Calculated properties

| Crystal | Space group | System | Method | Remark | Result | experiment |
|---|---|---|---|---|---|---|
| monoclinic Cu2GeS3 | Cc | - | rVV10 | - | elastic constant C33 123 GPa; elastic constant C44 25.5 GPa; elastic constant C66 36.6 GPa | - |
| triclinic iron(II) pyroborate (Fe2B2O5) | P-1, no. 2 | using the r2SCAN+U-optimized structure | G0W0@r²SCAN+U | - | computed least direct gap 4.40 eV | band gap 3.6 eV (absorption edge from diffuse reflectance) |
| cubic calcium boride (CaB6) | Pm-3m, no. 221 | - | GGA-PBEsol | - | lattice constant a 4.126 Å | a = 4.15 Å (CaB6 type (D21)) |
| hexagonal chromium gallium carbide (Cr2GaC) | P6_3/mmc, no. 194 | - | MS2 | - | lattice constant a 2.951 Å; lattice constant c 12.455 Å | a = 2.898, c = 12.651 Å (Cr2AlC type) |
| Ti2GaN | P63/mmc | - | vdW-DF-cx | - | elastic constant C33 295 GPa; elastic constant C44 130 GPa; elastic constant C66 116 GPa | - |
| monoclinic Cu6Sn5 | C2/c, no. 15 | - | r²SCAN+rVV10 | - | lattice constant a 10.932 Å; lattice constant b 7.240 Å; lattice constant c 9.783 Å; cell angle β 98.59 degrees | a = 11.022, b = 7.282, c = 9.827 Å (on the paper's own axes) |
| zinc-blende mercury(II) telluride | - | - | PBE+D3 | - | isotropic shear modulus 12.3 GPa; isotropic Young's modulus 33.6 GPa; isotropic Poisson's ratio 0.359; elastic constant C11 48.6 GPa; elastic constant C12 35.4 GPa; elastic constant C13 35.4 GPa | shear modulus 14.7 GPa, Young's modulus 39.4 GPa (290 K, Hill average from single-crystal stiffnesses), Poisson's ratio 0.35 (290 K, Hill average from single-crystal stiffnesses), C11 53.86 GPa (single crystal, 290 K, ultrasonic), C12 38.1 GPa (zincblende, 290 K) |
| kagome Fe3Sn2 | - | - | RPBE | - | longitudinal speed of sound 4.53 km/s; transverse speed of sound 2.59 km/s; Debye temperature 334 K | - |
| c-trizirconium tetranitride | - | - | PBE0 | - | volume 11 Å³ per atom | volume 10.94 Å³/atom (diffraction) |
| D022 TaAl3 | I4/mmm | - | r2SCAN meta-GGA | - | volume 16 Å³ per atom | volume 15.75 Å³/atom (293 K, diffraction) |
| hexagonal LuCo3B2 | P6/mmm, no. 191 | - | revPBE+D3 | - | lattice constant a 4.894 Å; lattice constant c 2.968 Å | a = 4.959, c = 3.035 Å (diffraction) |
| monoclinic silver orthovanadate | - | - | DFT-LDA | - | lattice constant a 9.640 Å; lattice constant b 4.914 Å; lattice constant c 9.906 Å; cell angle β 115.09 degrees | a = 10.176, b = 4.978, c = 10.214 Å (single crystal, 100 K, single-crystal X-ray diffraction, on the paper's own axes) |
| hexagonal cuprous hydride (CuH) | P6_3mc, no. 186 | - | r²SCANh | - | elastic constant C33 166 GPa; elastic constant C44 39.2 GPa; elastic constant C66 37.5 GPa | - |
| monoclinic trilithium borate (Li3BO3) | P2_1/c, no. 14 | - | RPBE | - | static dielectric constant 8 | static permittivity 5 (ceramic, microwave frequency, sintered at 600 C) |
| theta-Fe4Al13 | - | - | vdW-DF2 | - | lattice constant a 15.582 Å; lattice constant b 8.141 Å; lattice constant c 12.584 Å; cell angle β 107.78 degrees | a = 15.495, b = 8.084, c = 12.491 Å (monoclinic, powder XRD, on the paper's own axes) |
| hcp technetium | - | - | DFT-LDA | - | volume 14 Å³ per atom | volume 14.30 Å³/atom (diffraction) |
| monoclinic sodium trihydrogen selenite (NaH3Se2O6) | P2_1/c, no. 14 | - | r2SCAN meta-GGA | - | formation energy -1.1 eV per atom | formation enthalpy -1316.6 kJ/mol, or -1.1372 eV/atom (single crystal, 298.15 K, solution/reaction calorimetry) |
| cubic BaZrO3 | Pm-3m | - | revPBE+D3 | - | volume 15 Å³ per atom | volume 14.73 Å³/atom (diffraction) |
| strontium hexaferrite (SrM) | - | - | B3LYP | - | magnetic moment 0.6 μB per atom | saturation moment per atom 0.631 μB (hexaferrite) |
| Li3N | P6/mmm | on the r2SCAN structure | r²SCAN with independent particles and HSE06's gap, where absorption reaches 1 per μm | by direct transitions alone, 0.25 eV above the indirect gap | computed optical gap 2.25 eV | band gap 2.2 eV (300 K) |
| orthorhombic K2CuNbS4 | Fddd, no. 70 | cell and ions relaxed in r2SCAN+rVV10 | r²SCAN+rVV10's gap plus its shift to 300 K, by r²SCAN's harmonic phonons, and in part a learned potential's expansion of a structure that it relaxed and DFT didn't | - | computed band gap 1.9 eV | - |
| orthorhombic diruthenium trisilicide | - | - | revPBE+D3 | - | volume 13 Å³ per atom | volume 13.45 Å³/atom (diffraction) |
| CrB-type yttrium monosilicide | - | - | DFT-LDA | - | lattice constant a 4.202 Å; lattice constant b 10.373 Å; lattice constant c 3.778 Å | a = 4.251, b = 10.526, c = 3.826 Å (on the paper's own axes) |
| Ta4AlC3 MAX phase | - | - | optB86b-vdW | - | bulk modulus 245 GPa | bulk modulus 261 GPa (powder, anvil cell compression) |